## trigonal U$_2$AsN$_2$ [#164]
PBEsol+SOC results
remark: doubtful
density of states within about 0.2 eV of the Fermi energy: 1.794 states/eV per atom
maximum site-projected spin moment: 0.954 μB
largest single-atom μ$_{orb}$ (magnitude): 1.437 μB
measured: ordered moment = 1.6 μB (for U, at 4 K, by neutron diffraction)

## tetragonal BaMgBi$_2$ [#139]
SevenNet-0 (machine-learned potential) results
formation energy per atom: -0.68 eV per atom

## orthorhombic ZrTe$_5$ [#63], +1.5% [001] uniaxial strain
DFT (LDA) results
average volume per atom: 32.3 Å³/atom

## W5MoN6 [P3m1]
DFT-HSE06 results
average volume per atom: 11.5 Å³/atom

## tetragonal Sc$_4$NbGa$_3$ [#139]
DFT-PBEsol results
average volume per atom: 18.5 Å³/atom

## monoclinic InNbO$_4$ [#13], +0.5% [010] uniaxial strain
DFT-PBEsol results
median energy of optical excitations: 6.563 eV
total energy per atom referenced to zero strain: 0.106 meV atom⁻¹
uniaxial stress (tension positive): 0.740 GPa

## tetragonal MgZnInAl$_2$ [#107]
DFT-HSE06 results
calculated band-gap energy: 0.00 eV

## triclinic MnTiF$_6$ [#2], (010) in-plane biaxial strain of -3%
DFT-HSE06 results
magnetization M: 0.00 μ_B/atom

## tetragonal WMoNi$_2$ [#123]
DFT-PBEsol results
remark: without LO-TO splitting
top zone-centre optical mode: 236 cm-1

## tetragonal InAl$_4$N$_4$As [#82]
DFT-r2SCAN results
electron effective mass m*: 0.23 m_0

## orthorhombic NiAgCu$_6$ [#25], (010) in-plane biaxial strain of +2%, no out-of-plane cell relaxation
MACE-MPA-0 (machine-learned potential) results
total energy per atom referenced to zero strain: 9.024 meV atom⁻¹
direction-averaged in-plane stress σ$_{ip}$ (positive for tension): 5.346 GPa

## tetragonal Cs$_2$PbCl$_2$At$_2$ [#139]
PET-MAD-S 1.6 (machine-learned potential) results
frequency of the lowest Γ-point optical mode (negative values denote imaginary frequencies): 28.87 cm-1

## monoclinic C$_{22}$H$_{12}$S$_2$ [#4], under +4.5% shear between [010] and [100]
PBEsol+D3(BJ) results
remark: doubtful: the cells may differ in a second way, such as a distortion that only some of them made, so their differences needn't come from the stated change
electron effective mass m*: 1.71 m_0

## rhombohedral Sc$_4$AuCu$_2$Zn [#166]
DFT (LDA) results
formation energy per atom: -0.43 eV per atom

## monoclinic Al$_4$Te$_3$Se$_3$ [#8]
DFT-PBEsol results
average volume per atom: 29.5 Å³/atom

## hexagonal Nb$_{12}$AlSi$_5$C$_6$ [#189]
DFT (LDA) results
density of states within about 0.4 eV of the Fermi energy: 0.395 states/eV per atom

## La5Sb3 [P63/mcm]
SevenNet-0 (machine-learned potential) results
formation energy per atom: -0.98 eV per atom
measured: formation enthalpy = -853.7 kJ/mol, or -1.106 eV/atom (300 K, direct-reaction isoperibol calorimetry)

## orthorhombic MgCd$_5$S$_6$ [#21]
DFT-r2SCAN results
calculated minimum direct energy gap: 1.901 eV

## tetragonal CaTiO$_3$ [#140], +0.75% [110] uniaxial strain
AM05 results
remark: doubtful
harmonic average of the effective mass of holes over crystal directions: 1.888 m_0

## Be4Zn2Se5Te [P3m1]
PET-OMat-S (machine-learned potential) results
compression modulus: 62 GPa

## tetragonal W$_5$Ta [#123]
DFT-PBEsol results
average volume per atom: 16.0 Å³/atom

## C5H5ClIAs [P2_1/m, no. 11], at 1 gigapascals
rVV10 results
remark: without LO-TO splitting
top zone-centre optical mode: 3110 cm-1

## Pt5Ni3 [I-4m2]
DFT-PBEsol results
calculated band-gap energy: 0.00 eV

## NbW2Pt2Al4 [C222], at 4 GPa
OFR2 results
remark: doubtful: the average over energy may be far from the value at the Fermi level itself, and can even change the other way
density of states within about 0.2 eV of the Fermi energy: 0.678 states/eV per atom

## monoclinic Ni$_7$Zn$_3$ [#12], (010)-layered antiferromagnetic order
DFT-r2SCAN results
calculated band-gap energy: 0.00 eV

## ZnZrPd2 [P63/mmc]
DFT-PBEsol results
formation energy per atom: -0.66 eV per atom

## trigonal PbMn$_2$Cl$_6$ [#162]
DFT-PBEsol results
remark: doubtful
harmonic average of the effective mass of holes over crystal directions: 1.214 m_0

## Ag9Cu3Sn4 [Pm], -1.5% biaxial strain in the (010) plane
DFT (LDA) results
density of states within about 0.4 eV of the Fermi energy: 0.245 states/eV per atom

## cubic LaGa$_2$ [#227]
SevenNet-l3i5 (machine-learned potential) results
G$_{Hill}$: 9.05 GPa
modulus of elasticity (Hill average): 25.79 GPa
C$_{11}$: 84.80 GPa
C$_{12}$: 43.43 GPa
C$_{44}$: 4.81 GPa
Poisson's ratio (Voigt–Reuss–Hill average): 0.425

## cubic Xe [#229]
PBEsol+D3(BJ)-ATM results
average volume per atom: 56.6 Å³/atom

## YPdMn [Pmma]
DFT-r2SCAN results
remark: not the ground state; doubtful
density of states within about 0.2 eV of the Fermi energy: 0.641 states/eV per atom
G$_{Hill}$: 35.04 GPa
modulus of elasticity (Hill average): 95.01 GPa
Poisson's ratio (Voigt–Reuss–Hill average): 0.356
polycrystalline longitudinal elastic wave velocity v$_l$: 4.630 km s⁻¹
isotropic aggregate V$_S$: 2.191 km s⁻¹

## MgCdSe2 [P-3m1]
r2SCAN-L results
average volume per atom: 21.9 Å³/atom